Simulation summary

compound & space group & case & functional & remark & ΔH$_{f}$ [eV per atom] & experiment \\
\hline
Zr2GeSi3N8 & C2/m & - & DFT (LDA) & - & -1.3 & - \\
Ni8Ge5Si3 & Pm & - & DFT-PBEsol & doubtful: it includes the strain energy of another functional's geometry & -0.4 & - \\
AlRu$_{3}$Sc$_{2}$ & P-3m1 & - & revPBE & doubtful: it includes the strain energy of another functional's geometry & -0.5 & - \\
HfZrTi6O16 & Pmmm & - & MACE-MPA-0 (machine-learned potential) & - & -3.3 & - \\
ordered ZnS$_{0.75}$Se$_{0.25}$ & Cm & - & PW91 & doubtful: it includes the strain energy of another functional's geometry & -0.8 & - \\
MnO$_{4}$P & Cmcm & - & DFT-PBE & - & -2.0 & - \\
beta-NTa$_{2}$ & - & - & DFT (LDA) & - & -1.2 & formation enthalpy -270.7 kJ/mol (298.15 K, combustion bomb calorimetry) \\
BiCl$_{4}$Na & C2/m & free-standing 2D crystal, 1L & DFT (LDA) & doubtful: it includes the strain energy of another functional's geometry & -1.4 & - \\
HfCl4 & P2/c & - & optB88-vdW & - & -2.2 & formation enthalpy -236.66 kcal/mol (298 K, chlorination calorimetry) \\
In2SeS & P21/m & - & PBE+D3(BJ) & - & -0.5 & - \\
Ga$_{8}$S$_{4}$SeTe$_{3}$ & - & free-standing 2D crystal & SevenNet-0 (machine-learned potential) & - & -0.5 & - \\
N$_{8}$Si$_{3}$Zr$_{3}$ & R3 & - & TPSS & doubtful: it includes the strain energy of another functional's geometry & -1.1 & - \\
Ag$_{2}$AlSbSr & I4mm & - & PBE+D3(BJ) & doubtful: it includes the strain energy of another functional's geometry & -0.4 & - \\
Na$_{2}$O$_{3}$Te & P321 & - & DFT-PBE & doubtful: it includes the strain energy of another functional's geometry & -1.4 & Na2O3Te (P21/c): formation enthalpy -1003 kJ/mol \\
AgAl$_{5}$Cu$_{4}$ & Cm & - & DFT-PBEsol & - & -0.2 & - \\
MgZn2O3 & Imm2 & - & DFT-r2SCAN & - & -2.1 & - \\